Simulation summary

## InGa4AlP6 [P3m1]
PET-MAD-S 1.6 (machine-learned potential) results
shear modulus (Hill average): 45.17 GPa
Young's modulus (Hill average): 113.3 GPa
elastic constant C11: 141.5 GPa
elastic constant C12: 51.45 GPa
elastic constant C13: 33.21 GPa
elastic constant C33: 173.1 GPa

## AlIn4As4Sb [R3m]
PBEsol results
shear modulus (Hill average): 25.06 GPa
Young's modulus (Hill average): 65.17 GPa
elastic constant C11: 91.47 GPa
elastic constant C12: 39.00 GPa
elastic constant C13: 31.61 GPa
elastic constant C33: 102.1 GPa

## scandium palladium silicide ScPdSi [Pnma]
PET-OMAD-S (machine-learned potential) results
shear modulus (Hill average): 64.42 GPa
Young's modulus (Hill average): 165.9 GPa
Poisson's ratio (Hill average): 0.288
longitudinal speed of sound in a polycrystal: 5.913 km/s
transverse speed of sound in a polycrystal: 3.228 km/s
elastic Debye temperature: 424.8 K
experimental value: Debye temperature 354 K (orthorhombic TiNiSi type, calorimetric, heat capacity)

## SnZr2GeO8 [Cmmm]
PET-OMAD-S (machine-learned potential) results
shear modulus (Hill average): 88.20 GPa
Young's modulus (Hill average): 230.7 GPa
Poisson's ratio (Hill average): 0.308
longitudinal speed of sound in a polycrystal: 7.335 km/s
transverse speed of sound in a polycrystal: 3.865 km/s
elastic Debye temperature: 565.8 K

## Zn-Cu-Al compound Zn2CuAl [Cmmm]
PET-OMat-S (machine-learned potential) results
shear modulus (Hill average): 21.20 GPa
Young's modulus (Hill average): 58.74 GPa
Poisson's ratio (Hill average): 0.385
longitudinal speed of sound in a polycrystal: 4.213 km/s
transverse speed of sound in a polycrystal: 1.821 km/s
elastic Debye temperature: 251.9 K

## Zr-Ta-Al compound Zr3Ta2Al [Cmmm]
PET-MAD-S 1.6 (machine-learned potential) results
shear modulus (Hill average): 41.95 GPa
Young's modulus (Hill average): 110.8 GPa
highest zone-centre vibration of the computed cell: 294.7 cm⁻¹
Poisson's ratio (Hill average): 0.320
longitudinal speed of sound in a polycrystal: 4.164 km/s
transverse speed of sound in a polycrystal: 2.142 km/s

## Cs4H3Br [Pmmm]
PET-MAD-S 1.6 (machine-learned potential) results
shear modulus (Hill average): 5.68 GPa
Young's modulus (Hill average): 14.37 GPa
Poisson's ratio (Hill average): 0.265
longitudinal speed of sound in a polycrystal: 2.303 km/s
transverse speed of sound in a polycrystal: 1.302 km/s
elastic Debye temperature: 128.2 K

## magnesium cadmium mercury telluride MgCdHg2Te4 [Pm]
PBEsol results
shear modulus (Hill average): 12.77 GPa
Young's modulus (Hill average): 34.61 GPa
Poisson's ratio (Hill average): 0.355
longitudinal speed of sound in a polycrystal: 2.986 km/s
transverse speed of sound in a polycrystal: 1.416 km/s

## aluminum vanadium oxide AlVO4 [F-43m]
PET-OMAD-S (machine-learned potential) results
shear modulus (Hill average): 22.38 GPa
Young's modulus (Hill average): 62.32 GPa
elastic constant C11: 114.3 GPa
elastic constant C12: 87.19 GPa
elastic constant C44: 31.28 GPa
Poisson's ratio (Hill average): 0.392

## cadmium zinc telluride CdZn4Te5 [P3m1]
bond-order (force field) results
shear modulus (Hill average): 19.64 GPa
Young's modulus (Hill average): 52.17 GPa
elastic constant C11: 71.95 GPa
elastic constant C12: 38.93 GPa
elastic constant C13: 35.67 GPa
elastic constant C33: 92.68 GPa

## magnesium zinc cadmium chloride Mg3ZnCd2Cl6 [C2/m]
PET-OMat-S (machine-learned potential) results
shear modulus (Hill average): 4.15 GPa
Young's modulus (Hill average): 9.93 GPa
highest zone-centre vibration of the computed cell: 368.5 cm⁻¹
Poisson's ratio (Hill average): 0.198
longitudinal speed of sound in a polycrystal: 2.081 km/s
transverse speed of sound in a polycrystal: 1.277 km/s

## lutetium scandium fluoride LuSc2F9 [R-3]
PET-MAD-S 1.6 (machine-learned potential) results
shear modulus (Hill average): 42.95 GPa
Young's modulus (Hill average): 110.9 GPa
highest zone-centre vibration of the computed cell: 577.9 cm⁻¹
Poisson's ratio (Hill average): 0.291
longitudinal speed of sound in a polycrystal: 5.515 km/s
transverse speed of sound in a polycrystal: 2.994 km/s

## indium gallium arsenide In5GaAs6 [P31m]
PET-OMat-S (machine-learned potential) results
shear modulus (Hill average): 26.90 GPa
Young's modulus (Hill average): 68.12 GPa
highest zone-centre vibration of the computed cell: 225.9 cm⁻¹
energy of mixing from InAs and GaAs in the P63mc structure: 5.031 meV/atom
Poisson's ratio (Hill average): 0.266
Vickers hardness (empirical estimate): 4.061 GPa

## Mn2GeTe4 [I-42m]
PBEsol results
shear modulus (Hill average): 11.14 GPa
Young's modulus (Hill average): 29.07 GPa
largest spin moment on one atom: 3.901 μB
Poisson's ratio (Hill average): 0.304
longitudinal speed of sound in a polycrystal: 2.672 km/s

## titanium vanadium cobalt antimonide TiVCo2Sb2 [P-4m2]
MACE-MPA-0 (machine-learned potential) results
shear modulus (Hill average): 70.50 GPa
Young's modulus (Hill average): 185.2 GPa
elastic constant C11: 257.4 GPa
elastic constant C12: 128.6 GPa
elastic constant C13: 106.1 GPa
elastic constant C33: 290.4 GPa

## Ca4PTe2Cl [I4/mmm]
PET-OMAD-S (machine-learned potential) results
shear modulus (Hill average): 23.65 GPa
Young's modulus (Hill average): 58.46 GPa
elastic constant C11: 97.63 GPa
elastic constant C12: 15.02 GPa
elastic constant C13: 17.26 GPa
elastic constant C33: 51.37 GPa